Cs2V4O9 (P42/m): theory against experiment

Lattice constant c: calculated: PBE+U 15.61 Å | experiment: 15.052 Å (X-ray diffraction)
Lattice constant a: calculated: PBE+U 5.853 Å | experiment: 5.727 Å (X-ray diffraction)